We ran GGA-PBE on neutral In(Ga) in tetragonal ordered In0.5Ga0.5YN2 (No. 111) (32-atom cell) and found that its mean outward shift of the defect site's first shell of neighbours is 0.174 Å and its largest shift of a host atom is 0.175 Å.
We ran GLLB-SC on monoclinic hafnium trisulfide (No. 11) and found that its computed smallest direct gap is 2.069 eV. In experiments on HfS3 (monoclinic ZrSe3-type, P21/m), the smallest direct gap is 2.3 eV (nanostructure, UV-vis-NIR absorption).
We ran GGA-PBEsol on monoclinic KH2OBrCl2 (No. 7) (remark: doubtful) and found that its mean electron mass is 2.22 m_e.
When neutral C(Si) in 3C-silicon carbide (No. 216) (54-atom cell, Si-rich) is calculated with r²SCAN, the defect formation energy is 4.69 eV.
We ran AM05 on the (100) face of tetragonal ordered Sc0.75In0.25N (No. 139) (4.5 Å film) and found that its electron affinity is 2.23 eV.
When monoclinic B2PN (No. 8) is calculated with DFT-LDA, the Vickers hardness (empirical estimate) is 31.31 GPa, the longitudinal speed of sound in a polycrystal is 12.54 km/s, the transverse speed of sound in a polycrystal is 7.952 km/s and the elastic Debye temperature is 1279 K.
We ran HSE06@PBE on orthorhombic ordered CsAuBr1.5Cl1.5 (No. 42) and found that its computed band gap is 1.47 eV.
We ran GGA-PBE on SnSiC2 (P3m1) and found that its lattice constant a is 3.347 Å and its lattice constant c is 11.03 Å.
When neutral Vac(Te) (site 4 of 4) in hexagonal ordered W0.25Mo0.75Te2 (No. 187) (36-atom cell) is calculated with rVV10, the net spin moment of the cell is 2 μB and the largest spin moment on one atom is 0.539 μB.
We ran r²SCAN on the (110) surface of TiFe (Pm-3m) (16.5 Å film) and found that its mean distance to the nearest neighbour is 2.496 Å, its distance between the film's outermost nuclei is 14.63 Å and its shortest distance between two atoms is 2.386 Å.
When neutral Ga(Se) in a sheet of gallium selenide (36-atom cell) is calculated with GGA-PBE, the largest spin moment on one atom is 0.119 μB.
When the (110) face of tetragonal MoGeSi (No. 107) (11.5 Å film) is calculated with GGA-PBEsol, the density of states within about 0.2 eV of the Fermi level is 0.538 states/eV per atom.
When Mg5CdO6 (C2/m) is calculated with MACE-MPA-0 (machine-learned potential), the energy of formation is -2.51 eV/atom.
We ran r²SCAN on a neutral Si-on-Ge antisite in Si2GeSn (P3m1) (36-atom cell, from the pure elements) (remark: doubtful: it includes the strain energy of another functional's geometry) and found that its defect formation energy is 0.17 eV.
We ran HSEsol on orthorhombic HfSn3O8 (No. 47) and found that its computed widest gap near the Fermi level is 3.252 eV and its computed gap between filled and empty levels is 3.252 eV.
We ran GGA-PBEsol on the (110) surface of TiNiSi (F-43m) (3.9 Å film) and found that its mean distance to the nearest neighbour is 2.259 Å, its distance between the film's outermost nuclei is 1.885 Å and its shortest distance between two atoms is 2.214 Å.
When hexagonal NbSiC2 (No. 186) is calculated with GGA-PBE, the density of states within about 0.4 eV of the Fermi level is 0.400 states/eV per atom.
When the (11-20) surface of BaAlSiH (P3m1) (8.6 Å film) is calculated with GGA-PBEsol, the surface energy is 0.93 J/m2.
We ran GGA-PBEsol on Al2Ga2CO4 (Cc) (remark: doubtful) and found that its hole mass (harmonic mean over directions) is 4.227 m_e.
When the (010) face of monoclinic ordered In0.5Ga0.25Al0.25As0.75P0.25 (No. 8) (10.3 Å film) is calculated with GGA-PBEsol, the electron affinity is 4.28 eV.
We ran GGA-PBEsol on neutral Ru(Al) in tetragonal RuAl2 (No. 139) (27-atom cell, Al-rich) (remark: doubtful: it includes the strain energy of another functional's geometry) and found that its defect formation energy is 3.82 eV.
We ran GGA-PBEsol on monoclinic Ba3Pd6P3Sb2As (No. 8) and found that its density of states within about 0.4 eV of the Fermi level is 0.419 states/eV per atom and its energy of mixing from BaPd2PAs and BaPd2PSb in the P4mm structure is 5.549 meV/atom.
When monoclinic RuPtGeSi (No. 4) is calculated with GGA-PBE, the shortest distance between two atoms is 2.512 Å.
We ran GGA-PBEsol on the (001) face of cubic MoSi (No. 198) (4.8 Å film) and found that its work function is 4.69 eV.
When neutral N(i) in CaF2-type nickel disilicide (24-atom cell) is calculated with GGA-PBE, the density of states within about 0.4 eV of the Fermi level is 0.278 states/eV per atom.
When the (100) surface of GeSi2 (C2/m) (17.7 Å film, hydrogen-capped) is calculated with HSE06@PBE, the electron affinity is 3.48 eV.
We ran HSE on Bi(Te) in a sheet of gallium telluride (1 in 18) (remark: doubtful) and found that its net spin moment of the cell is 1 μB.
When the (100) face of orthorhombic ordered Hf0.5Ti0.5Si (No. 31) (5.6 Å film) is calculated with revPBE (remark: doubtful: it includes the strain energy of another functional's geometry), the surface energy is 1.79 J/m2.
When the (11-20) surface of Ga2NP (P3m1) (5.3 Å film) is calculated with GGA-PBE, the electron affinity is 4.31 eV.
When orthorhombic TiPdSi2 (No. 26) is calculated with GGA-PBEsol, the density of states within about 0.2 eV of the Fermi level is 0.431 states/eV per atom.
When rhombohedral AuAgAl (No. 160) is calculated with GGA-PBEsol, the energy of formation is -0.17 eV/atom.
When Cd(In) in trigonal InGaAlP3 (No. 156) (1 in 4) is calculated with HSE03, the computed widest gap near the Fermi level is 1.498 eV and the computed gap between filled and empty levels is 0.000 eV.